First-principles data

tetragonal Au4MgMnZn2 in P4/mmm by r2SCAN → atomic volume 16.2 Å³ per atom
Pt12AlSi3 in P4/mmm by r2SCAN → formation enthalpy -0.43 eV atom⁻¹
tetragonal C4CoMgN4Se4 in I-4 by PBEsol+DMFT → max. long-lived d moment (PM state) 2.695 Bohr magnetons, largest instantaneous d-shell magnetic moment 2.770 Bohr magnetons
rhombohedral As8Hf3Sc5 in R-3m by r2SCAN → ρ 7.019 g cm⁻³, mean NN distance 2.715 Å, lattice parameter a 7.684 Å, cell length c 18.87 Å, ⟨dNN⟩ (As site, 6-fold coordination) 2.719 Å
hexagonal AlPtV in P63/mmc by r2SCAN → ρ 10.16 g cm⁻³, mean NN distance 2.582 Å, lattice parameter a 4.354 Å, cell length c 5.438 Å, ⟨dNN⟩ (V site, 14-fold coordination) 2.838 Å
trigonal IO6PtRb in P312 by MACE-MPA-0 (machine-learned potential) (remark: without LO-TO splitting) → maximum zone-center phonon frequency (no LO-TO splitting) 589 cm^-1
cubic Co7Sn in Fm-3m by r2SCAN → formation enthalpy 0.12 eV atom⁻¹
tetragonal FeV in P4/mmm by LDA → atomic volume 11.1 Å³ per atom [experiment: FeV (Pm-3m): volume 12.32 Å³/atom (diffraction)]
GeSi5 in P-3m1, +2% uniaxial strain along [0001], other dimensions held by r2SCAN → mean NN distance 2.382 Å, smallest first-neighbour distance of silicon 2.375 Å, maximum first-shell bond length around silicon 2.430 Å
monoclinic As2In6NPSb2 in Cm, -1.2% isotropic strain within the (001) plane by PBEsol → atomic volume 26.7 Å³ per atom
tetragonal AgCu3Pd2 in P4/mmm by PBEsol → atomic volume 13.3 Å³ per atom
rhombohedral B2InO6Sr in R-3 by r2SCAN → formation enthalpy -2.43 eV atom⁻¹